DFT results

ordered Zr0.75Ti0.25O2 [P-43m, no. 215], +1.2% (001) biaxial strain by HSE06 → calculated smallest direct gap 5.158 eV, energy relative to the unstrained cell 3.929 meV/atom, mean in-plane stress, positive in tension 5.089 GPa
In5Cu2Ag [Cm, no. 8], -2.4% (001) biaxial strain by r2SCAN → lattice constant a 9.169 Å, lattice constant b 3.086 Å, lattice constant c 11.82 Å, density 8.174 g/cm³, mean distance to the nearest neighbour 2.800 Å, shortest distance from Ag to its first shell of neighbours 2.831 Å
H2CdF4 [C2/m, no. 12] by TASK → hole mass (harmonic mean over directions) 2.558 m_e
MnCo2Fe9 [P4/mmm] by PET-OMat-S (machine-learned potential) (remark: without LO-TO splitting) → highest zone-center phonon frequency 258 cm⁻¹
In2AlGaP2As2 [Cmm2] by HSE06 → energy relative to the P2 order 0.079 meV/atom
Zn2Si2PSb2As [P1, no. 1], P1 ordering, 67% unlike pairs by PBEsol → energy relative to the C2 order -26.14 meV/atom
SnGe2SiSe8 [P-4, no. 81] by PBEsol → volume 27 Å³ per atom
Zr3Pt2Si4 [C2/m], -0.75% biaxial strain in the (010) plane by r2SCAN → reflectance at 589 nm 52.27 %, refractive index at 589 nm 3.448, extinction coefficient at 589 nm 3.018, refractive index at 193 nm 1.964, extinction coefficient at 193 nm 2.242
HfSn2Ge3Se12 [P1, no. 1] by MACE-MPA-0 (machine-learned potential) → shear modulus (Hill average) 7.84 GPa, Young's modulus (Hill average) 18.74 GPa, Poisson's ratio (Hill average) 0.195, longitudinal speed of sound in a polycrystal 2.073 km/s, transverse speed of sound in a polycrystal 1.276 km/s, elastic Debye temperature 134.4 K
B-ditantalum pentoxide [C2/c, no. 15], +2% (100) biaxial strain by evGW@r2SCAN → calculated smallest direct gap 5.516 eV [observed: unstrained Ta2O5 (Amm2): band gap 4.0 eV (powder, diffuse reflectance)]
HfAg2BaTeS2Se [P1, no. 1] by HSE06 → calculated smallest direct gap 2.501 eV
Pt3Co [Pm-3m, no. 221] by PBEsol → elastic Debye temperature 325.0 K
C2N2S3 [Pnma, no. 62] by PBEsol (remark: doubtful: it includes the strain energy of another functional's geometry) → formation energy 0.4 eV per atom
GaIn3S4Te2 [Cm, no. 8] by PET-OMat-S (machine-learned potential) → lowest optical phonon at the zone centre (negative if imaginary) 27.00 cm⁻¹
NbS2 [R-3m], +4.5% uniaxial strain along [1-100] by HSE06+D3(BJ) → calculated band gap 0.0 eV [observed: unstrained NbS2 (phase not stated): band gap 0 eV (a metal, no gap)]
trisodium phosphide [Pm-3m, no. 221] by revTPSS → volume 42 Å³ per atom [observed: Na3P (P63/mmc): volume 23.32 Å³/atom (165 K, diffraction)]
CH4N2Te [P21212, no. 18], at a pressure of 0.5 GPa by LDA → volume 12 Å³ per atom
ordered PbGe0.2Sn0.8 [R3m, no. 160] by PET-MAD-S 1.6 (machine-learned potential) → elastic constant C44 13.40 GPa, Poisson's ratio (Hill average) 0.325, longitudinal speed of sound in a polycrystal 2.858 km/s, transverse speed of sound in a polycrystal 1.457 km/s, elastic Debye temperature 145.6 K
AgCs2Cl [Cmcm, no. 63] by r2SCAN → shear modulus (Hill average) 5.21 GPa, Young's modulus (Hill average) 13.43 GPa, Poisson's ratio (Hill average) 0.289, longitudinal speed of sound in a polycrystal 2.148 km/s, transverse speed of sound in a polycrystal 1.170 km/s, elastic Debye temperature 109.5 K
CoRh2Ta [Ama2, no. 40], lattice fixed to that of WRh2Co by HSE06 → density of states within about 0.2 eV of the Fermi level 0.486 states/eV per atom
Au2Pd9Mn [P4/mmm, no. 123] by PBEsol → net magnetic moment 0.4 μB per atom
MnBaCO3F2 [P63/m, no. 176], collinear AFM, moments changing sign from one (0001) plane to the next by PBE0-1/3 → calculated smallest direct gap 7.630 eV, largest spin moment on one atom 4.380 μB
β-CuCNS [R3m], -3% biaxial strain in the (10-10) plane by HSEsol → calculated smallest direct gap 3.156 eV [observed: CuCNS (rhombohedral beta-CuCNS, R3m): smallest direct gap 3.84 eV (film, UV-vis absorption)]
BiIn4As2Sb [C222, no. 21], C222 configuration by PBEsol → volume 32 Å³ per atom
Fe3Ge [Pm-3m] by PBEsol → calculated band gap 0.0 eV
lithium vanadium disulfide [C2/m, no. 12] by LAK (remark: doubtful: it includes the strain energy of another functional's geometry) → formation energy -1.3 eV per atom
Sn [C2/m] by r2SCAN+rVV10 → density of states within about 0.2 eV of the Fermi level 0.042 states/eV per atom
In2Ir2Rh4BC [I4/mmm, no. 139] by PBEsol → formation energy -0.2 eV per atom
Ca2Sr2Sb2Se [I4/mmm, no. 139] by PBEsol → volume 34 Å³ per atom
AgHf [P4/nmm, no. 129] by PBEsol → volume 19 Å³ per atom
V6RhPd [Pm-3] by optB88-vdW → formation energy -0.2 eV per atom
NiCo3Ta2Si6 [R3m, no. 160] by mBEEF → density of states within about 0.4 eV of the Fermi level 0.340 states/eV per atom